tetragonal mercury chromium oxide (Hg2CrO4) (I4/mmm, no. 139)
functional: PW91
density of states N(E) averaged over approximately EF ± 0.2 eV: 0.354 states/eV per atom

orthorhombic HgSSeZn (Pmm2, no. 25), (001)-plane biaxial strain: +3%, cell clamped out of plane
functional: r2SCAN
⟨dNN⟩: 2.492 Å
shortest center-to-vertex distance in the Zn coordination polyhedron: 2.420 Å
longest Zn–neighbour distance in the first coordination sphere: 2.509 Å

monoclinic potassium tin arsenide (K5SnAs3) (P21/c, no. 14), -0.5% biaxial strain parallel to (001)
functional: PET-OMat-S (machine-learned potential)
volume per atom: 33.8 Å3/atom
measured: unstrained K5SnAs3 (P21/c): volume = 32.29 Å³/atom (293 K, diffraction)

triclinic MoSe3TeW (P1, no. 1), +1% uniaxial deformation along [001]
functional: optB88-vdW
electron band mass: 0.64 mₑ

cubic La-Bi compound LaBi (Fm-3m, no. 225)
functional: PBE
density of states N(E) averaged over approximately EF ± 0.2 eV: 0.139 states/eV per atom
VRH shear modulus G: 26.31 GPa
Hill Young's modulus EH: 66.69 GPa
C11: 116.5 GPa
C12: 13.41 GPa
C44: 16.18 GPa

tetragonal aluminum antimonide (AlSb) (P4/mmm, no. 123)
functional: PBEsol
heat of formation: 0.26 eV per atom
measured: AlSb (zincblende, F-43m): formation enthalpy = -50.2 kJ/mol (300 K)

tetragonal cadmium lanthanum tantalum nitride (Cd2LaTaN4) (I-4m2, no. 119), pressure: 6 GPa
functional: TPSS
density of states N(E) averaged over approximately EF ± 0.2 eV: 0.068 states/eV per atom

rhombohedral N2SiZn (R3m, no. 160)
functional: vdW-DF-cx
mh* (harmonic average over directions): 0.582 mₑ

K3RbSeO4 (R3m)
functional: vdW-DF-cx
volume per atom: 21.9 Å3/atom

Pb6Ge5Sn (P3m1)
functional: revPBE
density of states N(E) averaged over approximately EF ± 0.4 eV: 0.500 states/eV per atom

tetragonal indium gallium aluminum nitride (InGa2Al5N8) (P-42m, no. 111)
functional: LDA
electron band mass: 0.25 mₑ

monoclinic Rh-Co compound RhCo2 (C2/m, no. 12), -1% uniaxial deformation along [010]
functional: PBEsol
lattice constant a: 13.10 Å
lattice constant b: 2.542 Å
c: 4.381 Å
density ρ: 10.59 g/cm³
⟨dNN⟩: 2.469 Å
shortest center-to-vertex distance in the Rh coordination polyhedron: 2.512 Å

cubic Pt-Ti compound PtTi (Pm-3m, no. 221), in the unit cell of NiTi
functional: PBE
density of states N(E) averaged over approximately EF ± 0.2 eV: 1.272 states/eV per atom
average Fermi velocity: 4.425 10⁵ m/s

LaAlO3 (I4/mcm)
functional: PBEsol
calculated band-gap energy: 3.46 eV
measured: LaAlO3 (R-3c): band gap = 5.6 eV (single crystal, optical measurement)

face-centered cubic Au
functional: LDA
density of states N(E) averaged over approximately EF ± 0.2 eV: 0.280 states/eV per atom
average Fermi velocity: 13.45 10⁵ m/s
VRH shear modulus G: 24.97 GPa
Hill Young's modulus EH: 71.85 GPa
C11: 212.9 GPa
C12: 185.6 GPa
measured: shear modulus = 27 GPa, Young's modulus = 79 GPa (fcc, 293 K, annealed), C11 = 192.9 GPa (single crystal), C12 = 162 GPa (fcc)

trigonal Ge3I8Sn (P3m1, no. 156)
functional: r2SCAN
remark: doubtful: it includes the strain energy of another functional's geometry
heat of formation: -0.52 eV per atom